Simulation summary

Hf-Cu compound Hf3Cu [#123], (110) facet, 6.6 Å slab by rev-vdW-DF2 => WF 4.11 eV
CoNi2Cu2Al5 [P4mm] by DFT-r2SCAN => heat of formation -0.48 eV atom⁻¹
Fe-Mo-Co compound Fe9Mo3Co2 [#38] by DFT-PBEsol => DOS near EF (about ±0.4 eV) 1.070 states/eV per atom, spin polarisation in the vicinity of the Fermi level -15.81 %, highest spin magnetic moment among all atomic sites 2.493 μB, E_mix (ref. Fe6Co and Mo6Co, both I4/mmm) 53.62 meV/atom
Ba-Sr-Pd compound Ba2Sr3Pd [#71], (100) facet, 8.8 Å slab by DFT-PBEsol => surface energy γ 0.49 J m-2
tantalum tin sulfide (TaSnS4) [#11], atomically thin sheet, layer number N = 1 by r²SCAN+D3(BJ) => mean nearest-neighbor separation 2.500 Å, distance between the outermost atomic planes 3.126 Å, lattice parameter along the a axis 3.511 Å, b 12.44 Å
Rb2GeBr2I2 (001) surface [#139], 9.1 Å slab by DFT-PBEsol => electron affinity (EA) 3.51 eV
Mg6S5Se (010) surface [#12], 5.5 Å slab by SCAN+rVV10 => surface energy γ 1.33 J m-2
diamond cubic Sn, W substitutional, 1/32 substitution by BEEF-vdW (remark: doubtful: a missing or small moment may come from starting with too little spin, or none) => DOS near EF (about ±0.4 eV) 0.263 states/eV per atom
strontium calcium indium arsenide (SrCa2In2As4) [#12] by DFT-r2SCAN => calculated bandgap 0.64 eV
lithium strontium niobium oxide (Li3SrNb4O12) [#204], neutral Li vacancy defect, 40-atom supercell, referenced to the pure elements by DFT-PBEsol => defect formation enthalpy ΔHf 2.21 eV
lanthanum vanadium oxide (LaVO4) [#88], (001) facet, 14.8 Å slab by DFT-HSE06 => calculated bandgap 4.62 eV; vs measured: bulk LaVO4 (monoclinic monazite, P21/c): band gap = 3.5 eV (powder)
CoPtNi2SiGe [#44] by SOGGA => DOS near EF (about ±0.4 eV) 0.754 states/eV per atom
lanthanum manganese nitride (La3Mn2N5) [#71] by DFT-PBEsol (remark: not the ground state) => longitudinal wave velocity of the polycrystalline aggregate 6.219 km/s, transverse sound velocity vt of the polycrystalline aggregate 3.472 km/s, Debye temperature derived from elastic moduli 480.0 K
Ta-Pd-Al compound TaPd6Al [#123], Ag incorporated on the Pd sublattice (next to 4 Al and 8 Pd), 1/24 substitution by r²SCAN+SOC => DOS near EF (about ±0.4 eV) 0.332 states/eV per atom
Pd2GeO6, neutral O vacancy defect (next to 2 Ge and 1 Pd) in a sheet, 27-atom supercell, referenced to the pure elements by DFT-HSE06 => defect formation enthalpy ΔHf 1.96 eV
HfPdAgAl [F-43m], (110) surface, 6.8 Å film by DFT-HSE06 (remark: doubtful: it includes the strain energy of another functional's geometry) => surface energy γ 1.49 J m-2
manganese gallium oxide (MnGa2O4) [#12], (010) facet, 6.0 Å slab by DFT-PBEsol (remark: not the ground state) => highest spin magnetic moment among all atomic sites 4.191 μB
RhIn2 [Fm-3m] by mBEEF (remark: doubtful: it includes the strain energy of another functional's geometry) => heat of formation -0.41 eV atom⁻¹
Fe-Co-Pd-Ni compound Fe5CoPd2Ni2 [#123], Mn incorporated on the Fe sublattice (next to 4 Co, 4 Fe and 4 Ni), dopant: Mn, 5% by DFT-r2SCAN => DOS near EF (about ±0.4 eV) 0.671 states/eV per atom, spin polarisation in the vicinity of the Fermi level -60.91 %, total magnetization of the cell 77.86 μB, highest spin magnetic moment among all atomic sites 3.547 μB
manganese ruthenium cobalt silicide (MnRuCoSi) [#216], (110) facet, 6.1 Å slab by PBEsol+DMFT => largest long-lived d-shell local moment in the paramagnetic state 3.635 μB, highest instantaneous on-site magnetic moment of the d electrons 3.781 μB
Ir4Sb3AsS4 [#146] by DFT-r2SCAN => harmonic mean of the directional hole effective masses 0.485 m_0, E_mix (ref. IrSbS and IrAsS, both P213) 23.93 meV/atom
titanium aluminum niobium carbide (TiAlNb2C4) [#12], (010) facet, 6.2 Å slab by HSE12s => calculated bandgap 0.00 eV
Ba2AlGa3O8 [P3] by LAK (remark: doubtful: it includes the strain energy of another functional's geometry) => heat of formation -2.74 eV atom⁻¹
Co-Pt-Cu compound Co4Pt5Cu [#123], Fe incorporated on the Co sublattice (site 2 of 2), dopant: Fe, 12.5% by DFT-r2SCAN => DOS near EF (about ±0.4 eV) 0.703 states/eV per atom, spin polarisation in the vicinity of the Fermi level -52.98 %, total magnetization of the cell 21.06 μB, highest spin magnetic moment among all atomic sites 3.397 μB
Fe-Ir-Al compound Fe6IrAl [#12] by MACE-MPA-0 (machine-learned potential) => V/N 12.5 Å^3/atom
Al3As2Sb [#186] by DFT-HSE06 => calculated Eg (direct) 1.404 eV
roquesite (CuInS2), Gd incorporated on the In sublattice, 1/8 substitution by DFT-r2SCAN => total magnetization of the cell 7 μB, highest spin magnetic moment among all atomic sites 6.791 μB
Au-Ag-In compound Au5Ag4In2 [#55] by DFT-r2SCAN => lattice parameter along the a axis 7.007 Å, b 18.42 Å, cell length c 3.189 Å
beta-cristobalite SiO2 [#122] by evGW@r²SCAN => calculated largest energy gap near the Fermi level 9.884 eV, calculated gap between the highest occupied and lowest unoccupied levels 9.884 eV; vs measured: SiO2 (amorphous, fused silica): band gap = 9.0 eV (298 K)
scandium telluride (Sc5Te2) [#63], neutral Te vacancy defect (site 1 of 2), calculated in a cell of 28 atoms by DFT-PBEsol (remark: doubtful: it relaxed to a cell whose proportions differ from the given one's by over 8%) => DOS near EF (about ±0.4 eV) 1.063 states/eV per atom
hafnium niobium carbide (Hf2NbC3) [#164], (10-10) facet, 11.1 Å slab by r²SCAN+SOC => DOS near EF (about ±0.2 eV) 0.257 states/eV per atom
silver zinc gallium sulfide (AgZnGaS3) [#8] by DD-PBE0 => calculated largest energy gap near the Fermi level 1.999 eV, calculated gap between the highest occupied and lowest unoccupied levels 1.999 eV